DFT results

PET-MAD-S 1.6 (machine-learned potential) gives Ga<sub>5</sub>N<sub>4</sub>Sb (space group Imm2) a lowest q = 0 optical phonon frequency ν<sub>opt</sub> (minus sign if imaginary) of 75.05 cm-1.
r²SCAN predicts that Pd<sub>3</sub>Au (space group Cmmm) has a resistivity ρ at 300 K of 10.2 μΩ·cm.
PET-MAD-S 1.6 (machine-learned potential) gives chalcopyrite CdGeP2 (space group I-42d) a volume of 22.5 Å^3/atom. When it is measured, the volume is 22.15 Å³/atom (diffraction).
HSE gives MgLu<sub>3</sub>O (space group Pm-3m) a density of states N(E) averaged over approximately E<sub>F</sub> ± 0.4 eV of 0.481 states/eV per atom, a Hill shear modulus of 51.37 GPa, a VRH Young's modulus of 125.7 GPa, a Γ-point frequency of the computational cell's topmost phonon branch of 350.5 cm-1, a Poisson's ratio (Voigt–Reuss–Hill average) of 0.223 and a longitudinal wave velocity of the polycrystalline aggregate of 4.017 km s⁻¹.
DFT-LDA gives TlCdRhCl<sub>6</sub> (space group P312) a hole eff. mass (directional harmonic avg.) of 4.108 m0.
rMS-RPBEl gives In<sub>5</sub>Sb<sub>3</sub>Te<sub>3</sub> (space group Pmm2) an enthalpy of formation of -0.20 eV atom⁻¹.
HSE gives Hf<sub>4</sub>RuAlC<sub>2</sub> (space group P-6m2) an enthalpy of formation of -0.71 eV atom⁻¹.
DFT-LDA predicts that Ge<sub>4</sub>S<sub>3</sub>Te (space group C2/m) has a volume of 20.7 Å^3/atom.
HSE gives Mg<sub>4</sub>ZnCdAs<sub>4</sub> (space group Cm) a calculated electronic band gap of 0.89 eV.
r2SCAN+D3(BJ)-ATM gives scandium orthoaluminate (ScAlO<sub>3</sub>) (space group P2<sub>1</sub>/m) a static dielectric constant ε<sub>0</sub> of 9.6.
HSE gives TiV<sub>2</sub>Sn (space group Ama2) a density of states N(E) averaged over approximately E<sub>F</sub> ± 0.2 eV of 1.015 states/eV per atom.
GGA-PBEsol gives Ti<sub>4</sub>Fe (space group I4/m) (+1.6% (001) biaxial strain) (remark: without LO-TO splitting) a highest phonon wavenumber at q = 0 (without LO–TO splitting) of 270 cm-1.